At the HSE06@PBE level, a (010)-oriented surface of SiO2 (silica) [Pna21] (10.7 Å thin film) shows a calculated direct gap E_g,dir of 5.595 eV. Experiment gives bulk SiO2 (P42/mnm) an optical gap of 8.75 eV (single crystal, 290 K, optical absorption threshold).
At the LDA level, the Ca3BN3(110) surface [P4/mmm] (10.1 Å thin film) shows a calculated direct gap E_g,dir of 0.737 eV.
At the HSE06@PBE level, a (100)-oriented surface of GaNbO4 (gallium niobate) [I-4m2] (5.7 Å thin film) shows a calculated direct gap E_g,dir of 3.930 eV.
At the PBEsol+D3(BJ) level, ordered Ga0.6Al0.4P0.4As0.6 [Imm2] shows a calculated direct gap E_g,dir of 1.201 eV.
At the HSE06@PBE level, Li2SiO3 (lithium metasilicate) [Cmc21] shows a calculated direct gap E_g,dir of 7.500 eV.
At the PBE+D3(BJ) level, a sheet of BiTeI [P3m1] (3 layers) shows a calculated direct gap E_g,dir of 1.007 eV. Experimentally, bulk BiTeI (P-3m1) has a band gap of 0.38 eV.
According to HSE06, the (11-20) surface of CdHgSSe [P3m1] (6.3 Å film) has a calculated direct gap E_g,dir of 2.439 eV.
According to HSE03, the C2Si(11-20) surface [P3m1] (4.4 Å thin film) has a calculated direct gap E_g,dir of 0.435 eV.
According to HSE06@PBE, the beta-germanium nitride(0001) surface [P63/m] (6.2 Å thin film) has a calculated direct gap E_g,dir of 2.403 eV.
At the HSE06@PBE level, the (11-20) surface of Ga2AlN3 [P3m1] (9.5 Å film) shows a calculated direct gap E_g,dir of 3.212 eV. When Ga2AlN3 (alloy, P63mc) is measured, the band gap is 4.09 eV (film, photoluminescence peak).
At the HSE06@PBE level, the AlGaS3(010) surface [Cc] (9.6 Å thin film) shows a calculated direct gap E_g,dir of 3.126 eV.
At the SCAN level, cubic potassium hexabromoplatinate(IV) shows a calculated direct gap E_g,dir of 1.422 eV.
According to PBE, the rutile titanium dioxide(100) surface (4.6 Å thin film) has a calculated direct gap E_g,dir of 3.161 eV. Experiment gives bulk TiO2 (rutile, P42/mnm) a smallest direct gap of 3.2 eV.
At the PBEsol level, the anatase hafnium oxide(001) surface (13.1 Å thin film) shows a calculated direct gap E_g,dir of 3.669 eV. As measured, bulk HfO2 (phase not stated) has a smallest direct gap of 5.9 eV.
At the PBE+D3(BJ) level, a sheet of MgAl2H8 [P-3m1] (1 layer) shows a calculated direct gap E_g,dir of 4.822 eV.
At the PBE+D3 level, a (100)-oriented surface of CsPbBr3 (cesium lead bromide) [I4/mcm] (16.2 Å thin film) shows a calculated direct gap E_g,dir of 2.165 eV.
At the r2SCAN level, the InCu2LaO4(010) surface [C2/m] (3.6 Å thin film) shows a calculated direct gap E_g,dir of 2.040 eV.
At the HSE06@PBE level, the (110) surface of CsKS [F-43m] (8.2 Å film) shows a calculated direct gap E_g,dir of 2.620 eV.
At the r2SCAN+rVV10 level, Sr2HfZrO6 [P21/c] shows a calculated direct gap E_g,dir of 4.376 eV.
According to HSE06, the hexagonal-diamond germanium(11-20) surface [P63/mmc] (H-passivated thin film, t = 12.0 Å) has a calculated direct gap E_g,dir of 1.640 eV.
At the PBE level, the ordered PbS0.5Se0.5(11-20) surface [R-3m] (8.5 Å thin film) shows a calculated direct gap E_g,dir of 1.263 eV. In experiments on bulk PbS0.5Se0.5 (alloy, Fm-3m), the band gap is 0.33 eV (300 K).
According to vdW-DF-C09, SnPb3O4 [Pm] has a calculated direct gap E_g,dir of 1.535 eV.
According to PBE0@PBE, the Si3GeSn2(100) surface [I-4m2] (H-passivated thin film, t = 4.1 Å) has a calculated direct gap E_g,dir of 2.809 eV.
According to PBE0@PBE, the (11-20) surface of InGaS3 [R3c] (12.7 Å film) has a calculated direct gap E_g,dir of 3.158 eV. In the lab, bulk InGaS3 (P61) shows a band gap of 2.73 eV (imaging spectroscopic ellipsometry).
According to PBEsol, the (100) surface of LaSi2NbO8 [I-4m2] (6.9 Å film) has a calculated direct gap E_g,dir of 2.692 eV.
At the PBE level, a (11-20)-oriented surface of LiGaSe2 (lithium gallium selenide) [R3m] (8.1 Å thin film) shows a calculated direct gap E_g,dir of 1.350 eV. In experiments on LiGaSe2 (Pna21), the band gap is 3.66 eV (at 80 K, from the optical absorption edge, on a single crystal).
At the PBE0@PBE level, the monoclinic KO3Cl(010) surface (11.2 Å thin film) shows a calculated direct gap E_g,dir of 7.781 eV. In experiments on bulk KO3Cl (P21/m), the band gap is 8.0 eV (reflection and photoemission yield spectra).
According to HSE06@PBE, the Ga2S2Se(010) surface [Cc] (9.8 Å thin film) has a calculated direct gap E_g,dir of 2.519 eV.
According to HSE06@PBE, Cd2In2O5 [P-3m1] has a calculated direct gap E_g,dir of 1.747 eV.
At the PBEsol+D3(BJ) level, a freestanding sheet of BiSbSe3 [R3m] (2L) shows a calculated direct gap E_g,dir of 0.418 eV.
At the HSE06@PBE level, AlNbO4 (aluminum niobate) [Cmmm] shows a calculated direct gap E_g,dir of 3.445 eV.
According to PBE, the B1 potassium fluoride(001) surface (8.1 Å thin film) has a calculated direct gap E_g,dir of 5.111 eV. In experiments on bulk KF (Fm-3m), the band gap is 10.8 eV.